We ran PET-OMAD-S (machine-learned potential) on wurtzite boron nitride (ε_[11-20] = -1%, uniaxial) and found that its E(ε) − E(0) is 1.595 meV per atom and its axial stress under uniaxial loading (tensile positive) is -8.682 GPa.
When monoclinic AlIn5N6 (Cm, #8) is calculated with DFT (PBE), the D_calc is 6.310 g/cc, the nearest-neighbor distance averaged over all atoms is 2.062 Å, the unit cell dimension a is 6.038 Å, the b is 10.48 Å, the lattice parameter c is 6.037 Å and the cell angle beta (conventional cell) is 109.3 °.
We ran DFT (PBEsol) on 24R-silicon carbide (-1% equibiaxial strain in (0001)) and found that its cell volume per atom is 10.2 A^3/atom. Measurements on unstrained SiC (24-layer polytype, R3m) find a volume of 10.37 Å³/atom (diffraction).
We ran DFT (PBEsol) on SnCdS2 (P4/mmm) (remark: without LO-TO splitting) and found that its ω_max(Γ) is 200 cm^-1.